compound & space group & case & experiment & functional & theoretical bandgap [eV] \\
\hline
ordered Zr$_{0.25}$Hf$_{0.75}$C & Cmmm, no. 65 & - & - & BLYP & 0.00 \\
BeZnSeTe & R3m, no. 160 & - & - & HSE06 & 2.44 \\
LaInF$_{6}$ & Fm-3m, no. 225 & - & - & r2SCAN & 6.90 \\
PdSbAs & Pmn2$_{1}$, no. 31 & +1.6% biaxial (001) strain at constant perpendicular cell length & - & PBEsol & 0.00 \\
Pt3SeS3Te2 & P3m1 & +1.2% biaxial strain in the (0001) plane & - & rVV10 & 0.00 \\
Li$_{2}$Nb$_{2}$Se$_{3}$S & P3m1, no. 156 & +3% [11-20] uniaxial strain & - & HSE06 & 1.01 \\
LaSc$_{5}$Al$_{4}$ & P4/mmm, no. 123 & - & - & HSE06 & 0.00 \\
FeSeS & Pmn2$_{1}$, no. 31 & strained +1.5% in shear between [010] and [001] & - & RS-DDH & 1.19 \\
barium zinc oxysulfide & P3m1, no. 156 & - & BaZnOS (Cmcm): band gap 3.9 eV (powder, diffuse reflectance) & WC & 2.08 \\
HfNi$_{3}$ & Pm-3m, no. 221 & - & - & HISS & 0.00 \\
TiPtSSe3 & Pm & +1.5% biaxial strain in the (100) plane, other dimensions held & - & HSE06+D3(BJ) & 0.32 \\
Li$_{2}$Al$_{2}$Se$_{3}$Te & C2, no. 5 & - & - & HSE06 & 3.52 \\
LiSn2Cl5 & P1 & - & - & GW (G0W0@r2SCAN) & 3.99 \\
CdGaSbSe & R3m, no. 160 & -3% biaxial (0001) strain at constant perpendicular cell length & - & r2SCAN0 & 1.84 \\
Cs$_{2}$PbZn$_{2}$Se$_{4}$ & C2/m, no. 12 & - & - & M11 & 6.66 \\
ZrVBr$_{6}$ & P-31m, no. 162 & under 4.5 GPa pressure & - & HISS & 2.85 \\
Ni2SiO4 & Fd-3m & +1.5% biaxial strain in the (111) plane & - & r2SCAN0 & 6.23 \\
Y$_{2}$C$_{3}$N$_{6}$ & C2/m, no. 12 & - & - & MN12-SX & 3.33 \\
PtS & P42/mmc & -1.6% biaxial strain in the (110) plane & PtS (tetragonal, B17, P42/mmc): band gap 0.64 eV (polycrystal, thermal gap, p-type) & HSE06 & 1.78 \\
CsK$_{4}$ClI$_{4}$ & Immm, no. 71 & - & - & PBEsol & 3.76 \\
Cu$_{2}$CaGeTe$_{4}$ & I-42m, no. 121 & biaxial ε$_{∥}$ = -1.6%, (100) plane & - & HSE06 & 1.36 \\
Sc$_{2}$HfCu$_{2}$ & P-3m1, no. 164 & constrained to the Sc$_{2}$HfIr$_{2}$ lattice & - & HSE06 & 0.00 \\
ordered Al$_{0.2}$Ga$_{0.8}$As & R3m, no. 160 & - & Al0.2Ga0.8As (alloy, F-43m): band gap 1.76 eV (film, low temperature, -400 mV bias, photocurrent onset) & r2SCAN & 1.13 \\
Pb$_{3}$Si$_{2}$ & R-3m, no. 166 & - & - & HSE06 & 0.00 \\
AgZn$_{2}$BO$_{4}$ & I-42m, no. 121 & - & - & rVV10 & 0.44 \\
ordered InAs$_{0.4}$Sb$_{0.6}$ & I-4m2, no. 119 & - & InAs0.4Sb0.6 (alloy, F-43m): optical gap 0.1 eV (298 K, approximate composition of gap minimum; may be raised by Moss-Burstein shift, optical absorption) & HSE06 & 0.18 \\
CdGe$_{3}$C$_{2}$ & P3m1, no. 156 & under 5 GPa pressure & - & HISS & 0.00 \\
Ni$_{3}$In$_{2}$Ge & P6/mmm, no. 191 & constrained to the Ni$_{3}$In$_{2}$Sn lattice & - & AM05 & 0.00 \\
RuNiZn$_{2}$ & P4/mmm, no. 123 & constrained to the FeNiZn$_{2}$ lattice & - & HSE06 & 0.00 \\
brookite (titanium(IV) oxide) & - & -1.6% [001] uniaxial strain & unstrained TiO2 (brookite, Pbca): band gap 3.1 eV & HSE06 & 3.86 \\
NaLa$_{2}$TaO$_{6}$ & P2$_{1}$/c, no. 14 & strained +0.75% in shear between [010] and [100] & - & HSE06 & 5.74 \\
ZrScAg8 & P4/m & - & - & HSE06 & 0.00 \\